DFT results

Li5TiP3 (space group C2/c) | r²SCANh | calculated band gap Eg 1.33 eV
tetragonal KB3H (space group I4/mmm, #139) | r2SCAN | calculated band gap Eg 1.44 eV
orthorhombic YZrPt2 (space group Pmn21, #31) | r2SCAN | calculated band gap Eg 0.00 eV
triclinic CuPtF6 (space group P-1, #2) | r²SCAN+rVV10 | calculated band gap Eg 0.82 eV
rhombohedral Rb3AuS2 (space group R-3c, #167) | HSE06 | calculated band gap Eg 3.32 eV
monoclinic Li2MnGeO4 (space group Pc, #7) | r2SCAN | calculated band gap Eg 2.36 eV
tetragonal Sr2OTe (space group I-42d, #122) | HSE06 | calculated band gap Eg 3.00 eV
cubic Hf6Co8Ir8Si7 (space group Fm-3m, #225) | r2SCAN | calculated band gap Eg 0.00 eV
orthorhombic strontium zirconium selenide (space group Pnma, #62) | PBE | calculated band gap Eg 0.18 eV
monoclinic RbY2SbSe5 (space group Pm, #6) | HSE06 | calculated band gap Eg 1.88 eV
rhombohedral Sb2SeCl (space group R-3m, #166) | HSE06 | calculated band gap Eg 0.00 eV
monoclinic YTi6Cl16 (space group P2/m, #10) | r²SCAN+rVV10 | calculated band gap Eg 0.00 eV
orthorhombic indium monoiodide (space group Cmcm, #63) | r²SCAN+rVV10 | calculated band gap Eg 1.23 eV
KSH (space group P21/m) | DD-RSH-CAM | calculated band gap Eg 6.29 eV
Zn(OH)2 (space group Cmc21) | HSE06 | calculated band gap Eg 4.22 eV
MgAl2S4 (space group I-4) | GW (G0W0 from r²SCAN) | calculated band gap Eg 5.35 eV; vs lab value: MgAl2S4 (Pnma): band gap = 4.14 eV (single crystal, 300 K, optical energy gap)